In experiments on GeMnO3 (R-3), the ordered moment is 4.6 μB (for Mn, 4.2 K, time-of-flight neutron powder diffraction). GeMnO3 ilmenite was studied in r2SCAN+rVV10, where its largest spin moment on one atom equals 4.496 μB. Within DFT-PBE, CoNi2O6W (R3, No. 146) (at a pressure of 2 GPa) is found to have a largest spin moment on one atom of 2.384 μB.